## EuCd2P2 in P-3m1, #164, on the r2SCAN structure
HSE06 results
calculated minimum direct band gap: 0.93 eV
lab value: band gap = 1.23 eV (4 K, infrared transmission edge)

## orthorhombic Cd<sub>3</sub>Cs<sub>2</sub>Te<sub>4</sub> in Ibam, no. 72
HSE06 results
calculated minimum direct band gap: 2.42 eV
lab value: band gap = 2.45 eV (single crystal, direct, undoped)

## BiCu3S3 in P212121, on the r2SCAN structure
DD-r2SCANH with spin-orbit coupling results
calculated minimum direct band gap: 1.28 eV
lab value: BiCu3S3 (P212121): smallest direct gap = 1.18 eV (film, 80 K, optical absorption onset)

## tetragonal Al<sub>2</sub>Os in I4/mmm, no. 139
HSE06+D3 results
calculated minimum direct band gap: 2.17 eV

## orthorhombic GaDy<sub>4</sub>SbS<sub>9</sub> in Aea2, no. 41
HSE06+D3 results
remark: 4f levels left out
calculated minimum direct band gap: 3.14 eV
lab value: band gap = 2.58 eV (orthorhombic)

## perovskite ScPrO<sub>3</sub>
PBE results
remark: 4f levels left out
calculated minimum direct band gap: 4.31 eV
lab value: band gap = 4.74 eV

## cubic SrF<sub>2</sub>
BLYP results
calculated minimum direct band gap: 6.82 eV

## hexagonal perovskite Nb<sub>4</sub>Ba<sub>5</sub>O<sub>15</sub>, on the r2SCAN structure
QSGW with the vertex results
calculated minimum direct band gap: 5.21 eV
lab value: smallest direct gap = 3.9 eV (powder, diffuse reflectance)